Calculated properties

1. triclinic Ag$_2$CdZn$_3$Al$_2$S$_8$ (space group P1): r²SCAN+SOC electron effective mass m* 0.22 m₀
2. tetragonal Ag2CdGeS4 (space group I-4), on the lattice of Ag2ZnGeS4: HSE12 calculated lowest direct band-gap energy E$_{dir}$ 2.449 eV [measured: unstrained Ag2CdGeS4 (Pna21): band gap = 2.32 eV (UV/vis/NIR diffuse reflectance)]